First-principles data

Within DFT (PBEsol), Pd$_3$Th [Pm$\bar{3}$m] is found to have an electrical resistivity of a square nanowire 8 nm wide at 300 K of 89.0 μΩ cm.
NiBaNaGe [Cmcm] was studied in r2SCAN, for the best-conducting or the mean polarisation, where its ħω_p of the lowest plasmon (most conductive polarisation or polarisation average) equals 8.37 eV.
Nb$_4$Ag$_3$KO$_{12}$ [Pm] was studied in r2SCAN meta-GGA, where its E$_{form}$ equals -2.25 eV per atom.
Within r2SCAN meta-GGA, CaZn2Ge2 [I4/mmm] is found to have a volume per atom of 19.2 Å³ per atom. Experiment gives it a volume of 19.23 Å³/atom (diffraction).
Within r2SCAN+rVV10, AuKTe [Pmma] is found to have a volume per atom of 34.8 Å³ per atom. Experimentally, AuKTe (P63/mmc) has a volume of 30.36 Å³/atom (diffraction).
Within r2SCAN meta-GGA, Zr$_3$O$_4$F$_4$ [Cmmm] is found to have an E$_{form}$ of -3.85 eV per atom.
Within r2SCAN meta-GGA, LiSbO$_2$ [C2/c] is found to have a high-frequency dielectric constant ε$_∞$ of 3.94.
Within r2SCAN+rVV10, Na$_2$KBP$_2$ [I4/mmm] is found to have a crystal density of 1.73 g/cc, an energy relative to the most stable decomposition products of 35 meV per atom and a crystal binding energy relative to isolated atoms of 3.23 eV per atom.